How well do first-principles methods describe Mn2In2O7 (Fd-3m)?

### Curie temperature
| source | value | notes |
|---|---|---|
| expt. | 120 K | pyrochlore |
| expt. | 121 K | roughly, from the spontaneous magnetisation |
| HSE06 fit to orders, Monte Carlo, by the fit to orders in HSE06 | 121 K | calculated |
| r²SCAN+U | 131 K | calculated |

### Lattice constant a
| source | value | notes |
|---|---|---|
| expt. | 9.717 Å | - |
| expt. | 9.711 Å | cubic pyrochlore, 300 K, powder XRD |
| expt. | 9.708 Å | - |
| PBE+U | 9.877 Å | calculated |
| PBE | 9.815 Å | calculated |
| PBEsol | 9.713 Å | calculated |

### Bulk modulus
| source | value | notes |
|---|---|---|
| expt. | 240 GPa | powder, high-pressure X-ray diffraction |
| r²SCAN+rVV10 | 230 GPa | calculated |
| r²SCAN | 224 GPa | calculated |
| r²SCAN+U | 219 GPa | calculated |

### Curie-Weiss temperature
| source | value | notes |
|---|---|---|
| expt. | 155 K | - |
| r²SCAN+U | 191 K | calculated |